Computed values

1. AlGa₂In₂As₅ (R3m): DFT-r2SCAN average volume per atom 25.0 Å3/atom
2. CaNiSiGe2 (I4mm): DFT-r2SCAN average volume per atom 17.4 Å3/atom
3. Ga₂NSb (Pmc2₁), P = 8 GPa: HSEsol+SOC average volume per atom 16.9 Å3/atom
4. chalcopyrite InAgS₂, -1.5% (001) biaxial strain: PET-OMat-S (machine-learned potential) average volume per atom 25.0 Å3/atom; vs measured: unstrained InAgS2 (I-42d): volume 24.16 Å³/atom (diffraction)
5. SnAl₂GeSe₃S (Cm): LAK (remark: doubtful: it relaxed to a cell whose proportions differ from the given one's by over 8%) average volume per atom 26.9 Å3/atom
6. Sr2GeO4 (Ama2): DFT-PBEsol average volume per atom 15.3 Å3/atom
7. Zn₂AuAgZr₂ (P6̄m2), P = 2.5 GPa: DFT-PBEsol average volume per atom 16.9 Å3/atom
8. BaAgSn3 (I4mm): vdW-DF average volume per atom 32.0 Å3/atom
9. B₅P₃AsSb (R3m): DFT-PBEsol average volume per atom 13.1 Å3/atom
10. NiAs-type MgTe, +1% (0001) biaxial strain: r²SCAN+D3(BJ)-ATM average volume per atom 26.3 Å3/atom; vs measured: unstrained MgTe (P63mc): volume 32.42 Å³/atom (diffraction)
11. ceria (CeO2) (Fm-3m): revTPSS average volume per atom 13.4 Å3/atom; vs measured: volume 13.18 Å³/atom (298 K, diffraction)
12. Au₂NaCs₃AsP (Pm): OFR2 average volume per atom 35.8 Å3/atom